First-principles data

Sr6AlFeO2 (#225) by PBEsol (remark: doubtful) → mass per unit volume 4.061 g/cm³, mean nearest-neighbor separation 2.750 angstrom, unit-cell parameter a 10.16 angstrom, mean nearest-neighbour (NN) distance of aluminum for a coordination number of 12 3.591 angstrom, mean nearest-neighbour (NN) distance of iron for a coordination number of 12 3.591 angstrom
MgCdSc8Zr2 (I4/mmm) by r2SCAN → mass per unit volume 3.959 g/cm³, mean nearest-neighbor separation 3.165 angstrom, unit-cell parameter a 4.579 angstrom, lattice parameter c 27.16 angstrom, mean nearest-neighbour (NN) distance of magnesium for a coordination number of 12 3.166 angstrom, mean nearest-neighbour (NN) distance of cadmium for a coordination number of 12 3.166 angstrom
Sn3C (#44) by r2SCAN → mass per unit volume 5.845 g/cm³, mean nearest-neighbor separation 2.334 angstrom, unit-cell parameter a 3.511 angstrom, b 14.84 angstrom, lattice parameter c 8.031 angstrom, mean bond length between the Sn site and its 4 nearest neighbours 2.888 angstrom
LiNbO3-type ZnTiO3 by r2SCAN → mass per unit volume 5.221 g/cm³, mean nearest-neighbor separation 1.889 angstrom, unit-cell parameter a 5.083 angstrom, lattice parameter c 13.75 angstrom, mean bond length between the Ti site and its 6 nearest neighbours 1.990 angstrom [measured: a = 5.095, c = 13.718 Å (powder X-ray diffraction); ZnTiO3 (R-3): density = 5.16 g/cm³]